DFT results

Within DFT-LDA, Pt2NiCu3 (P-3m1) (+2% biaxial strain in the (0001) plane) is found to have an electronic density of states near the Fermi level (within about 0.2 eV) of 0.912 states/eV per atom, a spin polarization near the Fermi level of -49.55 % and a largest atomic spin magnetic moment of 0.713 μB.

Within DFT (PBEsol), Ta$_5$NbN$_6$ (Cm, no. 8) (+2% uniaxial deformation along [100]) (remark: doubtful) is found to have an electronic density of states near the Fermi level (within about 0.4 eV) of 0.116 states/eV per atom.

Within DFT (PBE), B2 rubidium iodide (ε$_{biax}$ = +2% in the (001) plane) is found to have a cell volume per atom of 47 Å^3/atom. Experimentally, unstrained RbI (Fm-3m) has a volume of 49.47 Å³/atom (diffraction).

Within DFT (PBE), SrCo2P2 (I4/mmm) (+1.6% uniaxial strain along [001], other dimensions held) is found to have an electronic density of states near the Fermi level (within about 0.2 eV) of 0.710 states/eV per atom, a spin polarization near the Fermi level of 33.08 % and a largest atomic spin magnetic moment of 0.326 μB.

Within PET-MAD-S 1.6 (machine-learned potential), CdZnW$_2$O$_8$ (P2, no. 3) (ε$_{biax}$ = +0.8% in the (100) plane) is found to have a cell volume per atom of 12 Å^3/atom.

ordered RuSn$_{0.25}$Si$_{0.75}$ (R3, no. 146) was studied in DFT (PBEsol), where its cell volume per atom equals 14 Å^3/atom.

tantala (Cmmm, no. 65) ((001) in-plane biaxial strain of +4.5%, no out-of-plane cell relaxation) was studied in PET-MAD-S 1.6 (machine-learned potential), where its energy difference ΔE with respect to the unstrained lattice equals 85.32 meV/atom and its mean in-plane normal stress in the tension-positive convention equals 20.04 GPa.

Within r2SCAN meta-GGA, NaCuS (P4/nmm, no. 129) ((001) in-plane biaxial strain of +3%, no out-of-plane cell relaxation) is found to have a reciprocal of the direction-averaged inverse hole effective mass of 0.515 m_0, an energy difference ΔE with respect to the unstrained lattice of 10.73 meV/atom and a mean in-plane normal stress in the tension-positive convention of 3.307 GPa.

Within MS2, ReMoSe4 (P-6m2) is found to have a magnetic moment of 0.1 μB per atom.

Within DFT (PBEsol), antimony(III) fluoride (Pnma, no. 62) is found to have a theoretical smallest valence-to-conduction band gap at the same k-point of 4.844 eV.

Within r2SCAN meta-GGA, La2TiFeO6 (P4/mmm) (at 5 GPa) (remark: doubtful) is found to have a magnetic moment of 0.3 μB per atom.

Within revTPSS, beta-LaSc$_3$B$_4$O$_{12}$ is found to have a theoretical VBM–CBM gap of 4.7 eV.

Within DFT (PBEsol), barium calcium tungstate (I4/m, no. 87) ((110) in-plane biaxial strain of +2.4%, no out-of-plane cell relaxation) (remark: without LO-TO splitting) is found to have an ω$_{max}$(Γ) of 779 1/cm. Experimentally, unstrained Ba2CaWO6 (I4/m) has a highest zone-centre phonon of 834 cm⁻¹ (powder, Raman).

TaVC$_2$ (P4/mmm, no. 123) was studied in r2SCAN meta-GGA, where its C$_{13}$ equals 140.7 GPa, its C$_{33}$ equals 686.5 GPa and its C$_{44}$ equals 193.4 GPa.

Within SevenNet-l3i5 (machine-learned potential), CuGeO$_2$ (P4/nmm, no. 129) (remark: doubtful: it includes the strain energy of another functional's geometry) is found to have a formation energy from the elements of -0.8 eV/atom.

Within DFT-LDA, NaPd3 (I4/mmm) (+3% biaxial strain in the (001) plane) is found to have an electronic density of states near the Fermi level (within about 0.2 eV) of 1.294 states/eV per atom and a mean magnitude of the group velocity on the Fermi surface of 1.805 10⁵ m/s.